Compound & Symmetry & Case & Theory & Remark & Result & experimental value \\
\hline
LaCuSbO & P4/nmm & (100) surface, 4.1 Å film & PW91 & - & surface energy 0.68 J/m2 & - \\
TaVO$_5$ & Pmc2$_1$ & - & DFT-PBE & - & volume 16.1 Å³/atom & TaVO5 (Pnma): volume 16.19 Å³/atom (diffraction) \\
CoNiAg$_2$Cu$_4$ & P4/nmm & - & PET-OMat-S (machine-learned potential) & - & formation energy 0.20 eV/atom & - \\
3R-WS$_2$ & R3m & - & LDA (VWN) & - & calculated band gap 0.83 eV & optical gap 2.07 eV (3R) \\
TiPtSe2STe & - & sheet & DFT (r2SCAN) & doubtful & ionization potential 4.64 eV & - \\
T′-La$_2$CuO$_4$ (100) surface & I4/mmm & 4.0 Å thick film & DFT-PBE & - & work function 4.44 eV & - \\
LiScTe$_4$ & P2$_1$/c & - & DFT-PBEsol & - & volume 28.0 Å³/atom & - \\
MgAl$_2$N$_2$ (11-20) surface & R-3m & 9.1 Å thick film & DFT-PBE & - & surface energy 1.78 J/m2 & - \\
delta-HfN & - & neutral vacancy on the nitrogen sublattice, 32-atom supercell & DFT-PBEsol & - & mean outward shift of the defect site's first shell of neighbours 0.003 Å; largest shift of a host atom 0.022 Å & - \\
SiC & P6$_3$/mmc & - & DFT-PBEsol & - & volume 8.4 Å³/atom & SiC (R3m): volume 10.35 Å³/atom (diffraction) \\
Cu2Sb-type MnAlGe (100) surface & P4/nmm & 9.6 Å thick film & rVV10 & - & magnetic moment 0.72 μB/atom & - \\
Ni$_6$CuAg$_2$In$_3$ & P-6m2 & - & DFT-PBEsol & - & density of states within about 0.4 eV of the Fermi level 0.731 states/eV per atom; energy of mixing from Ni2AgIn and Ni2CuIn in the P-6m2 structure -2.869 meV/atom & - \\